Calculated properties

orthorhombic TiCoSn (Pnma, No. 62) by PBEsol => bulk modulus 133 GPa
monoclinic Bi4SeS3Cl4 (Pm, No. 6) by r2SCAN+D3(BJ) => volume 26.4 Å³/atom
(10-10) hexagonal Y3NiZn2Al3 surface (P-62m, No. 189), film thickness 6.0 Å by optB86b-vdW (remark: doubtful: it includes the strain energy of another functional's geometry) => surface energy 1.50 J/m2
monoclinic Y2TaNbSe8 (C2, No. 5) by r2SCAN => formation energy -1.30 eV/atom
La6In2Al (P-62m), (10-10) surface, 21.9 Å film by mBEEF => work function 2.69 eV
hexagonal CoNiCu2 (P-6m2, No. 187) by PBEsol => bulk modulus 197 GPa
monoclinic Sc5SiSe3S (Cm, No. 8) by HSE06 => density of states within about 0.4 eV of the Fermi level 0.365 states/eV per atom, energy of mixing from Sc5SiSe4 and Sc5SiS4 in the I4/m structure 6.928 meV/atom
monoclinic MoVTe4 (Cm, No. 8) by r2SCAN+D3(BJ) => volume 24.6 Å³/atom
(110) cubic MgPtPdAl surface (F-43m, No. 216), film thickness 4.4 Å by PBEsol => surface energy 1.31 J/m2
HfNi6Si4 (P-6m2) by r2SCAN => lattice constant a 6.523 Å, lattice constant c 3.567 Å
Cd2HgSSe2 (I-4m2) by PET-MAD-S 1.6 (machine-learned potential) => bulk modulus 52 GPa
HfNb2C2 (C2/m), Y substituting for Hf, 1 in 7 by r2SCAN+SOC => density of states within about 0.4 eV of the Fermi level 0.333 states/eV per atom
(10-10) rhombohedral Sr5Mg surface (R32, No. 155), film thickness 6.0 Å by vdW-DF-C09 => work function 1.12 eV
trigonal In2Ga6As5Sb3 (P3m1, No. 156), point defect Se_Sb (next to 1 Ga and 3 In), on 1 of 9 sublattice sites by vdW-DF-C09 => calculated gap between filled and empty levels 0.000 eV
rhombohedral Ag3AsO4 (R3c, No. 161) by HSEsol => calculated widest gap near the Fermi level 1.299 eV, calculated gap between filled and empty levels 1.299 eV [observed: Ag3AsO4 (P-43n): band gap 1.6 eV (powder)]
rhombohedral Nb8ReN9 (R3m, No. 160), widely separated impurity pair by r2SCAN (remark: doubtful: the cell, or its vacuum, may be too small for this result) => interaction energy of the pair (negative for attraction) 0.765 eV
CaGeO3 perovskite (Pnma, No. 62), point defect Br_O (5-fold site), on 1 of 24 sublattice sites by HSE06 => calculated widest gap near the Fermi level 2.935 eV, calculated gap between filled and empty levels 0.000 eV
hexagonal Nb3S4 (P6_3/m, No. 176), point defect Sn_Nb, on 1 of 12 sublattice sites by HSE06 => density of states within about 0.4 eV of the Fermi level 0.262 states/eV per atom
Pb5SSe2Te2 (I4mm), (100) surface, 9.3 Å film by GAM => calculated band gap 0.79 eV
M-type GdTaO4 (C2/c), W substituting for Gd, 1 in 4 by r2SCAN => substitution energy 8.30 eV
La2Pd4AgSb3 (P-4m2), neutral Sb vacancy (4-fold site), 30-atom cell by r2SCAN => mean outward shift of the defect site's first shell of neighbours -0.820 Å, largest shift of a host atom 1.472 Å
(10-10) hexagonal ScIrSn surface (P-62m, No. 189), film thickness 13.0 Å by PBEsol => surface energy 1.67 J/m2
tetragonal BaCu6As2 (P4/mmm, No. 123) by PBEsol+D3(BJ) => density of states within about 0.4 eV of the Fermi level 0.313 states/eV per atom
Nb4TeSe3S4 (Pm) by rVV10 => formation energy -0.92 eV/atom
orthorhombic SnSi7C2Ge6 (Imm2, No. 44), point defect Si_Ge⁰ (site 1 of 3), calculated in a cell of 32 atoms by HSE06 => density of states within about 0.4 eV of the Fermi level 0.117 states/eV per atom
tetragonal Bi2O2Te (I4/mmm, No. 139) by HSE06 => calculated widest gap near the Fermi level 0.250 eV, calculated gap between filled and empty levels 0.250 eV
monoclinic Cu2CoIrS4 (Pm, No. 6) by r2SCAN (remark: doubtful) => electron effective mass 0.52 m_e
In2Ga4Te5Se, sheet by HSEsol => calculated widest gap near the Fermi level 2.092 eV, calculated gap between filled and empty levels 2.092 eV
(100) tetragonal YCo2Ge2 surface (I4/mmm, No. 139), film thickness 7.8 Å by r2SCAN+rVV10 => density of states within about 0.2 eV of the Fermi level 0.807 states/eV per atom
(11-20) rhombohedral PbSnSSe surface (R3m, No. 160), film thickness 8.4 Å by r2SCAN+rVV10 (remark: doubtful: the cells may differ in a second way, such as a distortion that only some of them made, so their differences needn't come from the stated change) => ionization potential 4.43 eV
(100) orthorhombic Hg3STe2 surface (Imm2, No. 44), film thickness 6.7 Å by PBEsol => electron affinity 4.29 eV
AuAgIn, film, in (001) orientation,, approximately 9 Å thick, with Sn on the outermost Au sites by mBEEF (remark: doubtful) => work function 4.21 eV